crystal  symmetry  system  theory  result  experiment
SnSSe  -  sheet, +0.75% uniaxial strain in its plane, at right angles to a shortest lattice vector  HSE06@PBE  calculated E$_{g}$ (direct) 2.090 eV  -
Ba$_{2}$Hf$_{2}$N$_{3}$H$_{3}$  P$\bar{4}$m2, #115  -  PET-MAD-S 1.6 (machine-learned potential)  elastic stiffness constant C$_{44}$ 65.66 GPa; ν (Hill average) 0.238; aggregate compressional wave velocity V$_{P}$ 5.081 km/s; polycrystalline transverse sound velocity 2.979 km/s; Debye temperature from elastic constants 399.1 K  -
SrV2As2  P-3m1  -  GGA-PBEsol  E$_{f}$ -0.57 eV/atom  -
Al$_{5}$PAs$_{4}$  R3m, #160  -  HSE  calculated E$_{g}$ (direct) 2.870 eV  -
In$_{2}$ScLaO$_{6}$  P$\bar{6}$m2, #187  -  r²SCAN  electron band mass 0.28 m_0  -
Ba$_{4}$PbHf$_{5}$O$_{15}$  P4/mmm, #123  keeping the Ba$_{4}$PbTi$_{5}$O$_{15}$ lattice  r²SCAN  electron band mass 0.47 m_0  -
Ge5C3  Pmm2  -  GGA-PBEsol  a 3.335 angstrom; b 6.967 angstrom; lattice constant c 4.844 angstrom; volumetric mass density 5.891 g/cm³; mean NN distance 2.049 angstrom  -
Cd$_{3}$ZnO$_{4}$  Pm$\bar{3}$m, #221  -  SevenNet-l3i5 (machine-learned potential)  E$_{f}$ -1.02 eV/atom  -
BiRuSc$_{2}$O$_{6}$  R3, #146  -  SevenNet-l3i5 (machine-learned potential)  elastic stiffness constant C$_{44}$ 49.96 GPa  -
face-centered cubic iridium  -  -  LDA  B$_{0}$ 407 GPa  bulk modulus = 355 GPa
TaWCo6  P4/mmm  -0.8% biaxial strain in the (001) plane  EAM (force field)  volume 12.3 Å³ per atom  -
silver nickel oxide (AgNiO$_{2}$)  R$\bar{3}$m, #166  at a pressure of 5 GPa  GGA-PBE  a 2.889 angstrom; lattice constant c 17.66 angstrom; volumetric mass density 7.752 g/cm³; mean NN distance 2.101 angstrom; mean distance d$_{avg}$ of the 6 nearest atoms from the Ag site 2.550 angstrom  AgNiO2 (R-3m) at ambient pressure: a = 2.939, c = 18.37 Å (diffraction)
LaNdH$_{6}$  R$\bar{3}$m, #166  -  GGA-PBEsol  net magnetization 0.39 μB per atom  -
BaSrZr2O6  P4/mmm  -  GGA-PBEsol  E$_{f}$ -3.38 eV/atom  -
GeSi$_{5}$C$_{5}$Sn  Pm, #6  (001) in-plane biaxial strain of +2%  GGA-PBEsol  volume 12.8 Å³ per atom  -
CoCu  P$\bar{6}$m2, #187  -  PET-OMat-S (machine-learned potential)  B$_{0}$ 171 GPa  -